Simulation summary

Ga₃AlAs₃Bi (Amm2) by DFT-r2SCAN -> formation energy -0.33 eV/atom
Ta₃CN₂ (Amm2), biaxially strained by +1.5% in the (010) plane, cell otherwise fixed by revPBE -> theoretical band gap 0.00 eV
EuSrO2 (P2/m) by DFT-PBE -> density of states within about 0.4 eV of the Fermi level 0.542 states/eV per atom, spin polarisation near the Fermi level 81.59 %, largest spin moment on one atom 6.585 μB
Sn₄NiAu₃ (P2/m) by PET-OMat-S (machine-learned potential) (remark: without LO-TO splitting) -> highest zone-center phonon frequency 194 cm-1
NiMg₃Si₂O₈ (Pmc2₁) by DFT-PBEsol -> formation energy -2.58 eV/atom
FeCoCTe (Pmn2₁) by DFT-PBEsol -> volume 13.2 Å³/atom
SnGe₂C₂ (R3m) by PET-OMAD-S (machine-learned potential) (remark: without LO-TO splitting) -> highest zone-center phonon frequency 1053 cm-1
InGaZnO4 (R3m), +1.2% biaxial strain in the (0001) plane by DFT-PBEsol (remark: doubtful) -> static dielectric constant 11.6
K6IrCrF12 (R-3m), at 8 GPa by DFT-PBE -> largest spin moment on one atom 2.784 μB
zinc-blende GaN by DFT-r2SCAN -> volume 11.4 Å³/atom; vs experiment: GaN (P63mc): volume 11.52 Å³/atom (diffraction)
SnCu₂S₃ (Cm) by DFT-PBEsol -> density of states within about 0.4 eV of the Fermi level 0.353 states/eV per atom
CoS₂ (Pa-3) by DFT-HSE06 -> largest spin moment on one atom 1.116 μB; vs experiment: ordered moment 0.9 μB (pyrite, for Co, 2 K)
GaAs (P63/mmc) by GFN1-xTB (tight binding) (remark: doubtful: it relaxed to a cell whose proportions differ from the given one's by over 8%; without LO-TO splitting) -> highest zone-center phonon frequency 284 cm-1; vs experiment: GaAs (F-43m): highest zone-centre phonon 269.1 cm⁻¹ (polycrystal, 295 K, micro-Raman)
MoRu (Pm-3m) by DFT-PBE (remark: doubtful: the cell is unstable against strain in DFT) -> elastic constant C11 65.69 GPa, elastic constant C12 357.3 GPa, elastic constant C44 80.02 GPa
ScRuGe (P-62m), -1.2% biaxial strain in the (0001) plane by PET-OMat-S (machine-learned potential) -> volume 16.3 Å³/atom
KCd4P3 (R-3m) by PET-OMat-S (machine-learned potential) -> lowest optical phonon at the zone centre (negative if imaginary) 38.94 cm⁻¹
HfTi₂BaO₆ (P4/mmm) by DFT-HSE06 -> theoretical band gap 0.00 eV
Pb₂KPBr₂ (P-6m2), under 2 GPa by PET-MAD-S 1.6 (machine-learned potential) -> volume 29.4 Å³/atom
NbAs (I41md), on the lattice of NbP by DFT-PBE -> mean distance to the nearest neighbour 2.545 Å, mean distance from the As site to its 6 nearest neighbours 2.546 Å
ordered MgS₀.₈Te₀.₂ (R3m) by DFT-PBEsol -> hole mass (harmonic mean over directions) 0.436 m_e
ZrIrSi2 (Pmn21) by DFT-PBE -> volume 15.7 Å³/atom
ScGe₂SbTe₅ (P3m1), biaxially strained by +1.5% in the (0001) plane, cell otherwise fixed by rev-vdW-DF2 -> mean distance to the nearest neighbour 2.953 Å, shortest distance from Te to its first shell of neighbours 2.900 Å, longest distance from Te to its first shell of neighbours 3.282 Å
TaCrS₂Se₂ (P3m1) by DFT (LDA) -> volume 17.7 Å³/atom
PbSi3CGe3 (Pmm2) by DFT-PBE -> density of states within about 0.2 eV of the Fermi level 0.204 states/eV per atom
MgCd₂Se₃ (I-4m2) by PET-OMat-S+D3(BJ) (machine-learned potential) -> volume 27.7 Å³/atom
ZrHfS₂Se₂, ultrathin sheet, ε_biax = +1% in plane by LDA (VWN) -> theoretical band gap 0.66 eV
ZnCd₂MgTe₄ (Cm), under uniaxial strain of +1% in the [001] direction, other dimensions fixed by HSE06@PBE -> theoretical smallest direct gap 1.687 eV
MoCr₂O₉ (Cmmm) by DFT-PBEsol -> volume 13.3 Å³/atom
Ni₅PtSi₃ (Amm2), ε_biax = +1.2% in the (001) plane by PET-OMat-S (machine-learned potential) (remark: doubtful: it relaxed to a cell whose proportions differ from the given one's by over 8%) -> energy relative to the unstrained cell 2.408 meV/atom, mean in-plane stress, positive in tension 2.600 GPa
beta-quartz SiO₂, ε_biax = +1.5% in the (10-10) plane by revPBE -> theoretical band gap 5.75 eV; vs experiment: unstrained SiO2 (phase not stated): band gap 9.0 eV (indirect)
Al₂NP (R3m), uniaxial strain ε = +0.8% along [1-100] by DFT-PBEsol -> energy relative to the unstrained cell 0.247 meV/atom, uniaxial stress, positive in tension 0.792 GPa
ReVS₄ (P-3m1), ε_biax = +1% in the (0001) plane by DFT (LDA) -> net magnetic moment 0.00 μB/atom